With rev-vdW-DF2, we obtain for Br2 H1 La1 (space group P6_3/mmc, No. 194) a D_calc of 4.93 g/cc and a decomposition energy (negative if stable) of -42 meV per atom. Calculations on Fe4 Mg1 Ni1 O8 (space group C2/m, No. 12) with r²SCAN+U yield a maximum local magnetic moment of 3.95 μB, a magnetization of 0.16 T and an energetic preference for ferromagnetism over the lowest-lying alternative ordering of -208 meV per magnetic atom. Experiment gives Fe4 Mg1 Ni1 O8 (alloy, Fd-3m) a saturation moment per atom of 0.2132 μB (nanostructure, 5 K, SQUID saturation magnetization). Calculations on Fe2CoPt (space group P4/mmm) with r²SCAN yield a maximum local magnetic moment of 3.22 μB, a magnetization of 1.91 T, a modulus of the electron spin polarization P(EF) of 62 % and an energetic preference for ferromagnetism over the lowest-lying alternative ordering of 164.5 meV per magnetic atom. Calculations on Au2 Br6 Re1 (space group I4/m, No. 87) with r²SCAN+rVV10 yield an E_form of -0.16 eV atom⁻¹. With r²SCAN+rVV10, we obtain for Mn2 Ni1 O6 Sb1 (space group P1, No. 1) a total magnetic moment per atom of 0.70 μB/atom. Calculations on Ba3SrO4 (space group Pm-3m) with r²SCAN yield an E_form of -2.78 eV atom⁻¹. With r²SCAN, we obtain for B1 Cu2 Li10 N5 (space group R-3m, No. 166) a volume per atom of 10.0 Å³ per atom. With HSE06, we obtain for I1 O2 Ta1 (space group Cmcm, No. 63) a computed min. direct gap of 1.92 eV, a D_calc of 6.89 g/cc and a decomposition energy (negative if stable) of -19 meV per atom.